According to AM05, wurtzite zinc sulphide (P6_3mc) has a volume of 19.4 Å³/atom. As measured, it has a volume of 19.81 Å³/atom (diffraction).
According to PBE+U, F12 Fe3 Hg1 Rb4 (R-3m) has an energy of formation of -2.63 eV/atom.
At the PET-OMAD-S (machine-learned potential) level, Cd1 Rb1 Sb1 (P4/nmm) shows a shear modulus (Hill average) of 11.43 GPa, a Young's modulus (Hill average) of 28.90 GPa, an elastic constant C11 of 42.39 GPa, an elastic constant C12 of 9.79 GPa, an elastic constant C13 of 12.89 GPa and an elastic constant C33 of 29.44 GPa.
According to LDA (VWN), MoNi2Sn (Fm-3m) (+0.5% biaxial strain in the (001) plane) has a density of states within about 0.2 eV of the Fermi level of 1.302 states/eV per atom, a mean Fermi velocity of 2.222 10⁵ m/s, a spin polarisation near the Fermi level of 19.87 % and a largest spin moment on one atom of 0.397 μB.
According to vdW-DF2, Cd1 Se1 Te2 Zn2 (Cm) (+2.4% (010) biaxial strain) (remark: doubtful: the gap is so narrow that the bands may be inverted) has a hole mass (harmonic mean over directions) of 0.096 m_e.
At the PBEsol level, Cl1 H1 Li2 O1 (Pnma) (-1.2% (001) biaxial strain) shows a mean electron mass of 0.57 m_e.
At the PBE level, Cu7 In1 O4 (P2/m) (+1.5% [001] uniaxial strain) (remark: doubtful: the gap is so narrow that the bands may be inverted) shows a mean electron mass of 0.19 m_e.
At the vdW-DF-cx level, Ge1 O2 Sn1 (P4/nmm) (+1.5% (001) biaxial strain) shows an energy relative to the unstrained cell of 4.088 meV/atom and a mean in-plane stress, positive in tension of 2.655 GPa.
According to PBE, Al2 Ga1 N4 Sc1 (Cm) (+2.4% (010) biaxial strain) has a theoretical band gap of 2.54 eV.
At the PET-OMAD-S (machine-learned potential) level, Cu1 O1 Pt1 Se1 (R3m) shows a volume of 13.9 Å³/atom.
At the PBEsol level, Cs1 F6 Sc1 Tl2 (I4/m) (remark: doubtful) shows a hole mass (harmonic mean over directions) of 1.421 m_e.
According to PBE, Ba2 Hg3 O14 Pd7 (C2/m) (+2.4% [001] uniaxial strain) has a longest distance from Hg to its first shell of neighbours of 2.412 Å and a mean transverse strain of -1.205 %.
At the PET-OMat-S (machine-learned potential) level, Co2 Ni1 Ru1 (P4/mmm) (remark: not the ground state) shows an elastic constant C44 of 160.2 GPa, a Poisson's ratio (Hill average) of 0.241, a longitudinal speed of sound in a polycrystal of 5.662 km/s, a transverse speed of sound in a polycrystal of 3.309 km/s and an elastic Debye temperature of 482.8 K.
At the r2SCAN level, Al1 As1 In1 P1 (R3m) shows a theoretical smallest direct gap of 1.472 eV.
At the rev-vdW-DF2 level, Mo1 Se2 Ta1 Te2 (P3m1) (+2.4% (0001) biaxial strain) shows a strain normal to the (0001) plane of -1.088 %.
According to PBEsol, MgCd4Se3Te2 (R3m) has a volume of 30.2 Å³/atom.